PET-OMAD-S (machine-learned potential) gives ordered InGa₀.₅Al₀.₅S₃ (P6̄m2) (pressurized to 4 GPa) a lowest Γ-point phonon frequency excluding acoustic modes (imaginary reported as negative) of -132.3 cm⁻¹.
GGA-PBEsol gives Co₃Cu (P4/mmm) a lowest Γ-point phonon frequency excluding acoustic modes (imaginary reported as negative) of 146.8 cm⁻¹.
Buckingham (force field) gives rutile TiO₂ (+0.5% (001) biaxial strain) a lowest Γ-point phonon frequency excluding acoustic modes (imaginary reported as negative) of 152.1 cm⁻¹.
GGA-PBEsol predicts that CdZnSeTe (Pmm2) (-2.4% biaxial strain in the (100) plane) has a lowest Γ-point phonon frequency excluding acoustic modes (imaginary reported as negative) of 41.39 cm⁻¹.
PBE+D3(BJ) gives CaSrGe2O6 (P4/mmm) a lowest Γ-point phonon frequency excluding acoustic modes (imaginary reported as negative) of 95.72 cm⁻¹.
PBE+D3(BJ) gives In3GaTeSe3 (P3m1) (at 2 GPa) a lowest Γ-point phonon frequency excluding acoustic modes (imaginary reported as negative) of 24.01 cm⁻¹.
rVV10 gives hcp Al (P63/mmc) (-1% biaxial strain in the (0001) plane) a lowest Γ-point phonon frequency excluding acoustic modes (imaginary reported as negative) of 132.7 cm⁻¹.
GGA-PBE predicts that ordered Ga₀.₅Al₀.₅N (P4/mmm) (under uniaxial strain of -3% in the [001] direction, other dimensions fixed) has a lowest Γ-point phonon frequency excluding acoustic modes (imaginary reported as negative) of 216.0 cm⁻¹ and an ε∞ (isotropic average) of 6.413. Experimentally, Ga0.5Al0.5N (alloy, P63mc) has an electronic permittivity of 4.4 (film, in the basal plane, infrared ellipsometry).
PW91 predicts that zinc-blende GaAs (F4̄3m) (-2.4% (001) biaxial strain) has a lowest Γ-point phonon frequency excluding acoustic modes (imaginary reported as negative) of 266.6 cm⁻¹.
MACE-MPA-0 (machine-learned potential) predicts that Al₂InGa₃N₃As₃ (P31m) has a lowest Γ-point phonon frequency excluding acoustic modes (imaginary reported as negative) of 77.42 cm⁻¹.
GGA-PBE predicts that Li₂NbAsO₆ (R3) has a lowest Γ-point phonon frequency excluding acoustic modes (imaginary reported as negative) of 151.8 cm⁻¹, an ε∞ (isotropic average) of 4.364, a directionally averaged long-wavelength refractive index of 2.089 and an optical anisotropy Δn (ne − no) of -0.415.
PBE+D3(BJ) predicts that TiSnSe₄ (P3m1) (uniaxial strain ε = +0.75% along [0001]) has a lowest Γ-point phonon frequency excluding acoustic modes (imaginary reported as negative) of 21.40 cm⁻¹.
GGA-PBEsol gives PdPtTe₂ (P3̄m1) a lowest Γ-point phonon frequency excluding acoustic modes (imaginary reported as negative) of 56.85 cm⁻¹.
vdW-DF-cx gives CaCl2-type CaBr₂ (+2.4% (100) biaxial strain, out-of-plane dimension fixed) a lowest Γ-point phonon frequency excluding acoustic modes (imaginary reported as negative) of 38.02 cm⁻¹.
GFN1-xTB (tight binding) gives fluorite-type CoSi2 (Fm-3m) (-1% biaxial strain in the (001) plane) a lowest Γ-point phonon frequency excluding acoustic modes (imaginary reported as negative) of 294.1 cm⁻¹.
Stillinger-Weber (force field) predicts that ordered Cd₀.₅Zn₀.₅S₀.₁₂₅Te₀.₈₇₅ (Cm) has a lowest Γ-point phonon frequency excluding acoustic modes (imaginary reported as negative) of 45.56 cm⁻¹.
GGA-PBEsol gives AgInSn (F4̄3m) a lowest Γ-point phonon frequency excluding acoustic modes (imaginary reported as negative) of 81.10 cm⁻¹.
SevenNet-l3i5 (machine-learned potential) gives RuWCN (Pmm2) a lowest Γ-point phonon frequency excluding acoustic modes (imaginary reported as negative) of -319.5 cm⁻¹.
DFT-LDA gives Ga2TeSe (P-6m2) (at 2 GPa) a lowest Γ-point phonon frequency excluding acoustic modes (imaginary reported as negative) of 19.80 cm⁻¹.
GGA-PBEsol predicts that orthorhombic BaCl₂ (+1.5% (100) biaxial strain) has a lowest Γ-point phonon frequency excluding acoustic modes (imaginary reported as negative) of 28.47 cm⁻¹, an ε∞ (isotropic average) of 3.346 and a directionally averaged long-wavelength refractive index of 1.829. Experimentally, unstrained BaCl2 (α, Pnma) has a refractive index of 1.73 (at 589 nm).
SevenNet-l3i5+D3(BJ) (machine-learned potential) predicts that ordered CaHf₀.₅Zr₀.₅O₃ (P4/mmm) has a lowest Γ-point phonon frequency excluding acoustic modes (imaginary reported as negative) of -162.9 cm⁻¹.
DFT-LDA gives MgCdPI (P3m1) (+1% (0001) biaxial strain, out-of-plane dimension fixed) a lowest Γ-point phonon frequency excluding acoustic modes (imaginary reported as negative) of 31.75 cm⁻¹.
GGA-PBE gives RbO₃Cl (R3m) (uniaxial strain ε = +0.8% along [11̄00]) a lowest Γ-point phonon frequency excluding acoustic modes (imaginary reported as negative) of 69.84 cm⁻¹, an ε∞ (isotropic average) of 2.301 and a directionally averaged long-wavelength refractive index of 1.517. Experimentally, unstrained RbO3Cl (R3m) has a refractive index of 1.484 (powder, at 589 nm, along c, grain immersion in white light).
DFT-LDA gives B2NAs (P-6m2) a lowest Γ-point phonon frequency excluding acoustic modes (imaginary reported as negative) of -266.1 cm⁻¹.
EAM (force field) predicts that Fe₂PtNi (Pmmm) has a lowest Γ-point phonon frequency excluding acoustic modes (imaginary reported as negative) of 92.75 cm⁻¹.
GGA-PBE predicts that fcc CrH₂ (remark: not the ground state) has a lowest Γ-point phonon frequency excluding acoustic modes (imaginary reported as negative) of 1110 cm⁻¹.
GGA-PBEsol predicts that ordered In₀.₇₅Al₀.₂₅P₀.₂₅As₀.₇₅ (P3m1) has a lowest Γ-point phonon frequency excluding acoustic modes (imaginary reported as negative) of 36.88 cm⁻¹.
GFN1-xTB (tight binding) gives hcp Cu a lowest Γ-point phonon frequency excluding acoustic modes (imaginary reported as negative) of 63.51 cm⁻¹.
PET-OMAD-S (machine-learned potential) gives GeSi₃C₃Sn (R3m) a lowest Γ-point phonon frequency excluding acoustic modes (imaginary reported as negative) of 87.89 cm⁻¹.
Stillinger-Weber (force field) predicts that ordered Hg₀.₅Zn₀.₅S₀.₅Te₀.₅ (Pmm2) (+1.6% (001) biaxial strain) has a lowest Γ-point phonon frequency excluding acoustic modes (imaginary reported as negative) of 84.07 cm⁻¹.
PET-MAD-S 1.6 (machine-learned potential) gives Nb4CN3 (P-3m1) a lowest Γ-point phonon frequency excluding acoustic modes (imaginary reported as negative) of 120.8 cm⁻¹.
PET-OMat-S (machine-learned potential) gives trigonal BaSi2 (P-3m1) a lowest Γ-point phonon frequency excluding acoustic modes (imaginary reported as negative) of 134.7 cm⁻¹.